PBEsol, quasi-harmonic to first order gives scheelite-type BaMoO4 (space group I41/a) an αL (directional mean, 300 K, PBEsol) of 12.4 ×10⁻⁶ K⁻¹, a mean linear CTE (300–1000 K, PBEsol) of 13.2 ×10⁻⁶ K⁻¹, an average Grüneisen parameter at room temperature (PBEsol) of 1.17 and a (∂P/∂T)_V at room temperature from PBEsol of 2.29 MPa/K. As measured, BaMoO4 (I41/a) has a linear thermal expansion coefficient of 8.53 10⁻⁶/K (powder, 298 to 1273 K, high-temperature X-ray diffraction).